First-principles data

half-Heusler ZrNiSn in F-43m by GW (G0W0 from LDA) → calculated smallest direct gap 1.373 eV [experiment: smallest direct gap 1.0 eV (half-Heusler, single crystal, optical reflectivity with Kramers-Kronig analysis)]
NaCl-type baria, 1.5 GPa by GW (G0W0 from PBEsol) → calculated band gap 3.1 eV [experiment: BaO (Fm-3m) at ambient pressure: band gap 3.8 eV]
AlH3 in R-3c, +1.5% biaxial strain in the (0001) plane, other dimensions held by GW (G0W0 from PBE) → calculated smallest direct gap 4.594 eV [experiment: unstrained AlH3 (R-3c): optical gap 3.72 eV (powder, UV-vis diffuse reflectance absorption edge)]
KNa₂CuO₂ in I4mm, 12 GPa by DFT-PBEsol → lowest optical phonon at the zone centre (negative if imaginary) 127.4 cm⁻¹